First-principles data

When zirconium titanate (No. 51) (-4.5% (001) biaxial strain) is calculated with AM05, the calculated Eg (direct) is 2.641 eV. When unstrained ZrTiO4 (alloy, Pbcn) is measured, the band gap is 3.65 eV (diffuse reflectance at room temperature).

We ran PBE0@PBE on a 2D sheet of BiInSe2Te (isotropic in-plane strain of -1%) and found that its calculated Eg (direct) is 2.424 eV.

When InGa3P4 (No. 8) is calculated with HSE06@PBE, the calculated Eg (direct) is 2.018 eV.

We ran GGA-PBE on magnesium metasilicate (No. 12) (uniaxially strained by +2.25% along [010]) and found that its calculated Eg (direct) is 4.469 eV. In experiments on unstrained MgSiO3 (enstatite, Pbca), the band gap is 8.8 eV (300 K, normal-incidence specular reflectance).

When W2Mo2S7Se (No. 156) (-0.5% (0001) biaxial strain) is calculated with HSE06@PBE, the calculated Eg (direct) is 2.118 eV.

We ran HSE06@PBE on Ga3PAs2 (No. 156) (under an applied pressure of 4 GPa) and found that its calculated Eg (direct) is 1.388 eV.

When ScAlN2 (No. 156) (at the lattice parameters of GaAlN2) is calculated with HSE06, the calculated Eg (direct) is 4.347 eV.

We ran PBE0@PBE on CdZnTe2 (No. 156) (uniaxially strained by +1.5% along [11-20]) and found that its calculated Eg (direct) is 2.220 eV.